Cs2SiH6 (P-3m1), (11-20) surface, 11.5 Å film by HISS+SOC => calculated direct band gap 3.213 eV
rhombohedral Pb2CdSnTe4 (R3m) by HISS => calculated direct band gap 1.075 eV, hole effective mass (harmonic mean over directions) 0.220 m_0
Bi3AsS3 (P21/m) by HISS => calculated direct band gap 1.055 eV
tetragonal ordered Ga0.2Al0.8P0.4As0.6(100) slab (I-4m2), thickness t = 7.9 Å by r²SCAN+rVV10 => calculated direct band gap 1.943 eV
rhombohedral KPF6(11-20) slab (R-3), thickness t = 7.3 Å by PBEsol => calculated direct band gap 7.381 eV
BeZnS2 (Pmn21), (010) surface, 7.2 Å film by HSE12s => calculated direct band gap 4.162 eV
monoclinic Tl2Cu2HfSe4 (C2/m) by HISS+SOC => calculated direct band gap 1.360 eV
monoclinic BiAlTe3(010) slab (P21/m), thickness t = 16.6 Å by HSE06 => calculated direct band gap 1.510 eV
Ba2Bi2O2Te3 (C2/m) by optPBE-vdW => calculated direct band gap 1.335 eV
monoclinic InHBr(001) slab (C2/m), thickness t = 17.9 Å by HSE03 => calculated direct band gap 2.748 eV
monoclinic ZrSSe (P2/m), two-dimensional crystal, 1-layer by HISS => calculated direct band gap 1.760 eV, hole effective mass (harmonic mean over directions) 0.224 m_0
Be4CdTe5 (I-4m2), (100) surface, 6.1 Å film by HISS+SOC => calculated direct band gap 2.501 eV
trigonal Hg2ZnTe3 (P3m1) by HSE06 => calculated direct band gap 0.423 eV
rhombohedral LaOH(11-20) slab (R-3m), thickness t = 6.0 Å by PBEsol => calculated direct band gap 2.592 eV
CaMgP2Se6 (R3), sheet, 2 layers by LDA => calculated direct band gap 2.047 eV
tetragonal Pb4SnSe2Te3(100) slab (I4mm), thickness t = 8.9 Å by HSE06 => calculated direct band gap 1.128 eV
tetragonal Ga2AsBi(110) slab (I-42d), thickness t = 14.9 Å by EV93 => calculated direct band gap 0.473 eV
rhombohedral K4CdBi2(11-20) slab (R-3m), thickness t = 9.1 Å by LDA (remark: doubtful: the gap is so narrow that the bands may be crossed or inverted) => calculated direct band gap 0.089 eV
hexagonal CsMgI3(10-10) slab (P63/mmc), thickness t = 21.1 Å by sX-LDA => calculated direct band gap 3.848 eV [experiment: bulk CsMgI3 (CsNiCl3 type, P63/mmc): band gap 4.8 eV (approximate value)]
monoclinic ZrSnS4 (C2/m), two-dimensional crystal, 2 ML by HSE06+D3(BJ) => calculated direct band gap 2.296 eV, hole effective mass (harmonic mean over directions) 0.362 m_0
Ga2NP, (110) slab, film thickness ~9 Å, plane indexed on the ordered lattice, As replacing the outermost P atoms by HSE06 => calculated direct band gap 2.429 eV
monoclinic ordered In0.2Ga0.8As(010) slab (Cm), thickness t = 6.1 Å by HSE06 => calculated direct band gap 1.308 eV [experiment: In0.2Ga0.8As (alloy, F-43m): band gap 1.13 eV (film, 300 K, direct; epitaxial single crystal on (100) GaAs, n = 1e17-1e18 cm-3, electroreflectance)]
triclinic LiCdBO3(001) slab (P-1), thickness t = 5.5 Å by HISS+SOC => calculated direct band gap 5.810 eV
BaSrW2O8 (I-4m2), (100) surface, 7.8 Å film by HISS+SOC => calculated direct band gap 7.143 eV
LaTaN2O (Pmc21), (010) surface, 11.3 Å film by HISS => calculated direct band gap 3.281 eV [experiment: bulk LaTaN2O (alloy, Imma): band gap 2.0 eV (optical measurement)]
rhombohedral B4PAs2Sb(11-20) slab (R3m), thickness t = 3.4 Å by HISS+SOC => calculated direct band gap 2.486 eV
monoclinic ordered AgAlS0.5Se1.5(100) slab (C2), thickness t = 5.4 Å by GW (G₀W₀@r²SCAN) => calculated direct band gap 4.027 eV
trigonal ordered LiBa0.5Sr0.5Sb(11-20) slab (P-3m1), thickness t = 9.7 Å by r²SCAN+D3(BJ)-ATM => calculated direct band gap 1.386 eV
orthorhombic MgHg2SSe2(010) slab (Cmc21), thickness t = 7.3 Å by HSE12s => calculated direct band gap 2.109 eV
tetragonal Ti2GeO6(001) slab (P42/mnm), thickness t = 8.8 Å by HISS => calculated direct band gap 4.016 eV
tetragonal La2SbTe3(100) slab (P4/nmm), thickness t = 8.8 Å by sX-LDA => calculated direct band gap 0.365 eV
monoclinic CaBi2O4(001) slab (C2/m), thickness t = 6.1 Å by HSE06 => calculated direct band gap 3.697 eV